DFT results

crystal	symmetry	system	functional	remark	result	lab value
ZnWO4	P2/c	+1.5% uniaxial strain along [100], other dimensions held	PBEsol	-	wavenumber of the lowest-lying optical phonon at the Brillouin zone centre (negative if imaginary) 87.26 cm^-1; average high-frequency dielectric constant 5.413; polarization-averaged long-wavelength refractive index 2.327	unstrained ZnWO4 (P2/c): refractive index = 2.19 (single crystal, at 633 nm)
orthorhombic SnSe (tin selenide)	Pnma	lattice parameters set to SnS values	rVV10	-	average distance from each atom to its closest neighbor 2.786 angstrom; mean bond length between the Se site and its 3 nearest neighbours 2.801 angstrom	-
tetragonal HfTi<sub>2</sub>NbN<sub>4</sub>	P4mm	-	PET-MAD-S 1.6 (machine-learned potential)	without LO-TO splitting	highest Γ-point phonon frequency 600 cm^-1	-
monoclinic Na<sub>4</sub>BiVO<sub>6</sub>	C2/c	-	PBE+U	-	maximum spin magnetic moment on a single atom 1.790 μB	-
B2 SiRu	-	-	optB88-vdW	doubtful	electronic density of states near the Fermi level (within about 0.2 eV) 0.123 states/eV per atom	-
rhombohedral Ag<sub>3</sub>Cu<sub>3</sub>Al<sub>2</sub>	R-3m	-	LDA	-	electronic density of states near the Fermi level (within about 0.2 eV) 0.275 states/eV per atom	-
tetragonal HfTiO<sub>4</sub> (hafnium titanate)	I4<sub>1</sub>/amd	-	r2SCAN	-	calculated direct band gap 4.048 eV	-
monoclinic SnPtS<sub>4</sub>	P2/m	(100) biaxial strain, ε = +1%	PET-OMat-S+D3(BJ) (machine-learned potential)	-	mean atomic volume 20.0 A^3/atom	-
Cs2HgTiF6	Fm-3m, cubic	pressurized to 3 GPa	SevenNet-l3i5 (machine-learned potential)	-	mean atomic volume 21.1 A^3/atom	-
cubic perovskite lead titanate	-	initialized in Pm-3m symmetry	revPBE	-	mean atomic volume 12.7 A^3/atom	PbTiO3 (P4mm): volume = 12.68 Å³/atom (298 K, diffraction)
BaSrZrPbO6	Pmmm	-	PBE	-	density ρ 6.695 g/cc; average distance from each atom to its closest neighbor 2.277 angstrom; a-axis length 4.264 angstrom; cell length b 5.987 angstrom; cell parameter along the c axis 6.018 angstrom; mean bond length between the Pb site and its 6 nearest neighbours 2.155 angstrom	-
tetragonal FeS (iron(II) sulfide)	P4/nmm	(001) biaxial strain, ε = +0.8%	PBE+D3(BJ)	-	wavenumber of the lowest-lying optical phonon at the Brillouin zone centre (negative if imaginary) 252.3 cm^-1	-
In3GaSb4	P-43m	-	SevenNet-0 (machine-learned potential)	without LO-TO splitting	highest Γ-point phonon frequency 163 cm^-1	-
monoclinic NbTi<sub>3</sub>O<sub>8</sub>	P2/m	shear strain of +1.5% between the [010] and [001] directions	PBE	-	E(ε) − E(0) 0.771 meV/atom; shear stress σ<sub>s</sub> 1.505 GPa	-
cubic Au<sub>3</sub>Cu	Pm-3m	-	r2SCAN	without LO-TO splitting	highest Γ-point phonon frequency 158 cm^-1	-
half-Heusler ZrPdSn	-	(111) biaxial strain, ε = +1.5%	r2SCAN	-	calculated energy gap 0.42 eV	-